Computed values

When the monoclinic vanadium dioxide(1 1 0) surface (space group P2₁/c) is calculated with r2SCAN, the VBM depth below vacuum is 5.5 eV.
When tetragonal Pa₃Si (space group I4/mmm) is calculated with r2SCAN, the shear modulus of elasticity is 68 GPa and the Young's modulus of elasticity is 170 GPa.
When rhombohedral tricalcium tungstate (space group R3) is calculated with r²SCAN+U (remark: without LO-TO splitting), the highest-frequency Γ mode without LO–TO splitting is 807 cm^-1. As measured, Ca3WO6 (P21/c) has a highest zone-centre phonon of 811 cm⁻¹ (powder, Raman).
We ran r²SCAN+rVV10 on the neutral Bi vacancy in trigonal Bi₃S₂Te (space group P3̄m1) and found that its vacancy-induced change in total magnetic moment is 0.00 μB.